Calculated properties

We ran GGA-PBE on CuIn2Se3Br (P1) (+1% uniaxial strain along [100]) and found that its electron band mass is 0.17 m0. When CuAu-ordered Ga0.5Al0.5As (under uniaxial strain of -3% in the [100] direction) is calculated with r2SCAN+D4, the electron band mass is 0.16 m0. We ran GGA-PBE on ordered Sn0.125Si0.875C (Pm) and found that its electron band mass is 0.35 m0. When Ba2ZrSi2O8 (P4bm) is calculated with GGA-PBE, the electron band mass is 0.50 m0. When AgBr8In2Rb (P-1) (under 4 GPa) is calculated with GGA-PBEsol, the electron band mass is 0.34 m0. We ran PBEsol+D3 on CdI4Pb (P3m1) and found that its electron band mass is 0.43 m0. When Mo3Se4Te4W (Pm) is calculated with GGA-PBE, the electron band mass is 0.57 m0. We ran GGA-PBEsol on pyrochlore Lu2Ti2O7 (Fd-3m) and found that its electron band mass is 0.94 m0. We ran GGA-PBE on Mg2ZrTiO6 (P4/mmm) and found that its electron band mass is 0.28 m0. We ran r2SCAN meta-GGA on Mg3SeTe2 (C222) and found that its electron band mass is 0.19 m0. We ran DFT-LDA on InN6Sc5 (C2/m) and found that its electron band mass is 0.32 m0. When Al2BaO6Zr (P21/m) is calculated with DFT-LDA, the electron band mass is 0.68 m0. We ran DFT-LDA on O2SnZn (P4mm) (under 4 GPa) and found that its electron band mass is 0.39 m0. We ran GGA-PBE on tetragonal magnesium orthotitanate and found that its electron band mass is 4.18 m0. When zinc silicon nitride (ZnSiN2) (R3m) is calculated with PBE+D3, the electron band mass is 0.24 m0. We ran BLYP+U on Al2Au2Se3Te (C2) and found that its electron band mass is 0.11 m0. When N4Si2Zr (Pm) (uniaxial [010] strain of -3.6%, laterally clamped) is calculated with GFN1-xTB (tight binding), the electron band mass is 3.62 m0. We ran DFT-LDA on Al2GaP3 (I-4m2) (under biaxial strain of +2% in the (100) plane) (remark: doubtful) and found that its electron band mass is 0.34 m0. When wurtzite ZnS (P63mc) (+0.75% biaxial strain in the (10-10) plane) is calculated with SCAN, the electron band mass is 0.19 m0. As measured, unstrained ZnS (P63mc) has an electron mass of 0.28 m_e (experimental value quoted from Madelung's 1992 compilation). We ran r2SCAN meta-GGA on cubic calcium titanate and found that its electron band mass is 0.59 m0. When Ge3Si13 (Cm) is calculated with AM05 (remark: doubtful), the electron band mass is 0.29 m0. We ran r2SCAN meta-GGA on chromium trioxide (CrO3) (Ama2) (uniaxial [100] strain of +3%, laterally clamped) (remark: doubtful) and found that its electron band mass is 4.63 m0. When HfZrSe4 (P21/m) (-1% uniaxial strain along [100]) is calculated with GGA-PBE, the electron band mass is 0.35 m0. We ran GFN1-xTB (tight binding) on ordered W0.5Mo0.5S2 (Pmma) (under 2 GPa) and found that its electron band mass is 1.15 m0.